| Compound | Space group | System | Functional | Remark | Result | experiment |
|---|---|---|---|---|---|---|
| Cu₃AgBr₂Cl₆ | Cm | - | r²SCAN+D3(BJ) | doubtful: a missing or small moment may come from starting with too little spin, or none | magnetic moment per atom 0.25 Bohr magnetons per atom | - |
| BaSc₂S₃ | P3̄m1 | - | SevenNet-0 (machine-learned potential) | - | lowest zone-centre optic mode frequency (negative when imaginary) 78.55 1/cm | - |
| K₂SCl₆ | C2/m | (001) surface plane, 11.1 Å thick film | GGA-PBEsol | - | surface energy per unit area 0.08 J m-2 | - |
| Sr₂Pt₂Al₃ | C2/m | (001) surface plane, 12.9 Å thick film | MACE-MPA-0 (machine-learned potential) | - | surface energy per unit area 0.92 J m-2 | - |
| NaSbS2 | - | (001) film, about 11 Å thick, with Tl for the outermost Na | BEEF-vdW | - | ionisation energy 4.35 eV | - |
| BaMnAs₂O₈ | C2/m | - | HSE | not the ground state | volume 14.1 Å³/atom | - |
| NiSeS | P213 | (001) surface, 5.7 Å film | HSE | doubtful | conduction band minimum below the vacuum level 4.68 eV | - |
| Zr2IrCo | R-3m | neutral Ir vacancy, 32-atom cell | GAM | - | electronic DOS in a window of about ±0.4 eV centered on the Fermi energy 0.699 states/eV per atom; net spin magnetisation per cell 0.001 μ_B; largest local magnetic moment (spin contribution) 1.560 μ_B | - |
| Ga5N2P2As | Imm2 | (100) surface, 5.5 Å film | LDA | - | ionisation energy 4.87 eV | - |
| perovskite BaSnO₃ | - | - | SevenNet-0 (machine-learned potential) | - | volume 14.7 Å³/atom | volume = 13.87 Å³/atom (diffraction) |
| β-InSe | P63/mmc | Ga substituting for In, 1 in 16 | HSE06+D3(BJ) | doubtful: it includes the strain energy of another functional's geometry | substitution energy -0.03 eV | - |
| ScAs | P63/mmc | neutral Sc vacancy, 32-atom cell | rSCAN | - | electronic DOS in a window of about ±0.4 eV centered on the Fermi energy 0.270 states/eV per atom | - |